First-principles data

Compound & Space group & System & lab value & Theory & Remark & Result \\
\hline
Gd2Co15Ga2 & R-3m, no. 166 & - & - & PBE+U & - & volume 13.1 Å³ per atom \\
ZnAl2S4 & Fd-3m & - & - & revPBE+D3(BJ) & - & shear modulus (Hill average) 44.19 GPa; Young's modulus (Hill average) 114.8 GPa; elastic constant C11 126.0 GPa; elastic constant C12 79.58 GPa; elastic constant C44 67.89 GPa \\
GeBiSbSe4 & I-4m2, no. 119 & at a pressure of 8 GPa & - & PBEsol & - & volume 23.4 Å³ per atom \\
CdI2-type FeCl2 & - & (0001) plane strained biaxially by -3% & unstrained FeCl2 (R-3m): volume 21.91 Å³/atom (diffraction) & rev-vdW-DF2 & - & volume 19.5 Å³ per atom \\
RbZn2BO3Cl2 & R32, no. 155 & - & - & PBE & - & calculated smallest direct gap 4.150 eV \\
HfTiSn2O8 & I-42m & - & - & PBEsol & - & formation energy -2.47 eV per atom \\
Hf4WC5 & R-3m, no. 166 & (0001) plane strained biaxially by -1% & - & PBEsol & - & volume 11.6 Å³ per atom \\
K2CoI4 & P2_1/m, no. 11 & - & - & PBEsol & - & volume 39.0 Å³ per atom \\
C15 ZrMn2 & Fd-3m, no. 227 & ferromagnetic (001) sheets with alternating magnetization & - & LDA & - & net magnetic moment 0.00 μB per atom \\
Cu2MnGaTe4 & I-4, no. 82 & - & - & PBEsol & - & density of states within about 0.2 eV of the Fermi level 0.302 states/eV per atom; spin polarisation near the Fermi level 99.00 %; largest spin moment on one atom 3.773 μB \\
HfVSi2 & R-3m, no. 166 & - & - & PET-OMat-S (machine-learned potential) & - & lowest optical phonon at the zone centre (negative if imaginary) 173.6 cm⁻¹ \\
TiN & - & +3% [001] uniaxial strain, lateral dimensions fixed & - & PBE & - & lowest optical phonon at the zone centre (negative if imaginary) 417.1 cm⁻¹ \\
HfC & P6_3mc, no. 186 & initially P63mc, polymorph 2 & - & PBE & - & volume 15.9 Å³ per atom \\
Mn2CuAl & Pmmm & - & - & RPBE & - & density of states within about 0.2 eV of the Fermi level 0.753 states/eV per atom; mean Fermi velocity 3.323 10⁵ m/s; spin polarisation near the Fermi level -42.95 %; largest spin moment on one atom 2.742 μB \\
ordered Ta5Ge1.5Si1.5 & Fmm2, no. 42 & uniaxial strain ∥ [001]: +1% & - & PET-OMat-S (machine-learned potential) & - & volume 16.5 Å³ per atom \\
Ru4Pt & P-3m1, no. 164 & (0001) plane strained biaxially by -2% & - & LAK & - & density of states within about 0.2 eV of the Fermi level 0.834 states/eV per atom \\
CuZnO2 & P-6m2, no. 187 & - & - & MACE-MPA-0 (machine-learned potential) & - & lowest optical phonon at the zone centre (negative if imaginary) 124.9 cm⁻¹ \\
HgZn3Te4 & P3m1 & - & - & Stillinger-Weber (force field) & - & volume 29.6 Å³ per atom \\
Ta3IrSi4 & Pm, no. 6 & - & - & MACE-MPA-0 (machine-learned potential) & doubtful: it relaxed to a cell whose proportions differ from the given one's by over 8% & shear modulus (Hill average) 44.84 GPa; Young's modulus (Hill average) 124.3 GPa \\
rock-salt SrO & Fm-3m & - & volume 17.18 Å³/atom (diffraction) & PBEsol & - & volume 16.9 Å³ per atom \\
MnZnTe2 & R3m, no. 160 & - & - & PBEsol & not the ground state & largest spin moment on one atom 4.227 μB \\
TeI2 & P42/mnm & at 2 GPa & - & HSE06@PBE & - & calculated smallest direct gap 1.159 eV \\
V2Sb3O8 & C2/c, no. 15 & - & - & r2SCAN & - & net magnetic moment 0.23 μB per atom \\
L12 Ni3Si & - & +3.6% biaxial (111) strain at constant perpendicular cell length & - & PBEsol & - & lowest optical phonon at the zone centre (negative if imaginary) 164.7 cm⁻¹ \\
Cs2AuGaCl6 & Fm-3m, no. 225 & at the lattice parameters of Cs2AgGaCl6 & - & PBEsol & - & calculated band gap 0.00 eV \\
CsCl-type IrGa & Pm-3m & - & volume 13.55 Å³/atom (diffraction) & r2SCAN & - & volume 13.9 Å³ per atom \\
Ba2TiSnO6 & P4/mmm, no. 123 & (110) plane strained biaxially by -3% & - & LDA & doubtful & energy relative to the unstrained cell 30.14 meV/atom \\
Mn3FeNi4 & P4/mmm, no. 123 & (001) plane strained biaxially by -2% & - & PBEsol & - & density of states within about 0.2 eV of the Fermi level 0.902 states/eV per atom; spin polarisation near the Fermi level -18.06 %; largest spin moment on one atom 3.338 μB; energy relative to the unstrained cell 1.718 meV/atom; mean in-plane stress, positive in tension -1.028 GPa \\
Ca2ZrPbO6 & P4/mmm & - & - & PBE & without LO-TO splitting & highest zone-center phonon frequency 774 cm⁻¹ \\
Fe3CoMn2 & P3m1, no. 156 & - & - & SCAN & doubtful: it includes the strain energy of another functional's geometry & formation energy 0.44 eV per atom \\
ordered ZrGa1.5Al1.5 & I-4m2, no. 119 & - & - & r2SCAN & - & density of states within about 0.2 eV of the Fermi level 0.238 states/eV per atom \\
ordered Ba0.5Sr0.5Hf0.5Zr0.5O3 & Pmmm, no. 47 & - & - & PBEsol & - & volume 14.2 Å³ per atom \\